{"formula": "Ba2CuSi", "sg": "R3m", "xc": "r2SCAN+rVV10", "formation enthalpy [eV atom⁻¹]": -0.3}
{"formula": "Mo3N2", "sg": "P63/mmc", "case": "(0001) surface, slab: large", "xc": "RPBE", "DFT-RPBE adsorption energy E_ads of H [eV]": -0.70, "DFT-RPBE adsorption energy E_ads of N [eV]": -1.13, "RPBE adsorption energy difference E_ads(H) − E_ads(N) [eV]": 0.43}
{"formula": "LiNbF6", "sg": "R-3", "xc": "r2SCAN+rVV10", "net magnetization [μB per atom]": 0.0}
{"formula": "tetragonal Ga1 Li2 Mo4 O16 Rb3", "sg": "I-42d", "xc": "r2SCAN+U", "formation enthalpy [eV atom⁻¹]": -2.2}
{"formula": "tetragonal Cu17 P9 Si1(100) slab", "sg": "I-4m2", "xc": "r2SCAN meta-GGA", "E_surf [J/m^2]": 0.9}
{"formula": "Ca2Ru2Al2B", "sg": "I4/mmm", "xc": "r2SCAN meta-GGA", "net magnetization [μB per atom]": 0.0}
{"formula": "Ag2BeSiSe2S2", "sg": "Pc", "xc": "r2SCAN+rVV10", "m_h* along the heaviest direction [m0]": 1.89, "energy separation between the highest and second-highest valence bands at the VBM k-point [eV]": 0.32, "minimum VB1–VB2 splitting over states near the VBM [eV]": 0.00, "abs(E_v↑ − E_v↓) [eV]": 0.00}
{"formula": "Rb15Ga(BF4)Br12Cl3", "sg": "R3m", "xc": "r2SCAN+rVV10", "modulus of elasticity in shear [GPa]": 7, "modulus of elasticity [GPa]": 19}
{"formula": "CoSn-type NiIn(0001) slab", "case": "no spin", "xc": "r2SCAN meta-GGA", "E_surf [J/m^2]": 1.2}
{"formula": "monoclinic Al1 As1 Cu1 O5", "sg": "P21/m", "xc": "r2SCAN+U+rVV10", "largest atom-resolved magnetic moment [μ_B]": 0.73, "saturation magnetization [T]": 0.00, "magnetic energy difference ΔE = E_other − E_FM (lowest-energy other order) [meV per magnetic atom]": -4}
{"formula": "NaNi2CoO6", "sg": "C2/m", "xc": "r2SCAN+U+rVV10", "formation enthalpy [eV atom⁻¹]": -1.1}
{"formula": "tetragonal Cu2 Mg1 Si1 Te4", "sg": "I-42m", "case": "carriers: holes", "xc": "HSE06 with spin-orbit coupling where it matters, averaged at 300 K, over all directions", "HSE06 mean hole effective mass m_h* [m0]": 0.45}
{"formula": "orthorhombic Ga1 Ni2 Pd4 Si5", "sg": "Pmc21", "xc": "r2SCAN meta-GGA", "bulk elastic modulus [GPa]": 164}
{"formula": "trigonal Cu1 Lu1 Se2", "sg": "P3m1", "xc": "r2SCAN meta-GGA", "net magnetization [μB per atom]": 0.0}
{"formula": "MoPt2-type VPt2", "sg": "Immm", "xc": "r2SCAN meta-GGA", "formation enthalpy [eV atom⁻¹]": -0.6, "lab value": "formation enthalpy = -111.6 kJ/mol (direct synthesis calorimetry at 1473 K)"}
{"formula": "monoclinic Hf1 N3 Y2", "sg": "C2/m", "xc": "r2SCAN meta-GGA", "net magnetization [μB per atom]": 0.0}